PbSiO3 (lead metasilicate) (P2/c) by PBEsol (remark: without LO-TO splitting) => highest zone-center phonon 1091 cm⁻¹
Ruddlesden-Popper strontium orthotitanate, [110] axis strained by +4.5%, remaining dimensions unchanged by PBEsol (remark: without LO-TO splitting) => highest zone-center phonon 552 cm⁻¹; vs measured: unstrained Sr2TiO4 (I4/mmm): highest zone-centre phonon 578 cm⁻¹ (powder, Raman)
TiTa2W4 (C2/m) by EAM (force field) (remark: without LO-TO splitting) => highest zone-center phonon 276 cm⁻¹
OsAl2B2 (P4/mbm) by SevenNet-0 (machine-learned potential) (remark: without LO-TO splitting) => highest zone-center phonon 798 cm⁻¹